Lattice constant a: theory against experiment

ErPt3 (Pm-3m). Calculations give 4.038 Å with DFT-PBEsol, 4.126 Å with BEEF-vdW, 4.06 Å with PBE0, 4.06 Å with DFT-HSE06, 4.006 Å with DFT (LDA), 4.101 Å with optB88-vdW, 4.099 Å with DFT-PBE and 4.066 Å with DFT-r2SCAN. In the lab it is 4.05 Å (ordered Cu3Au type) and 4.052 Å (X-ray powder diffraction).

Mn2TeO6 (P42/mnm). Calculations give 4.782 Å with PBE+U and 4.563 Å with DFT-PBEsol. Experiment gives 4.608 Å (trirutile, powder, X-ray diffraction).

CsSr2Nb3O10 (P4/mmm). Calculations give 3.944 Å with DFT-r2SCAN. Measurements give 3.908 Å (diffraction).

A15 Ti3Hg (Pm-3n). Calculations give 5.177 Å with DFT-r2SCAN, 5.195 Å with DFT-PBE and 5.121 Å with DFT-PBEsol. Experiment gives 5.189 Å (A15, gamma phase, listed for 540-760 C), 5.189 Å (γ, Cr3Si type) and 5.188 Å (Cr3Si type).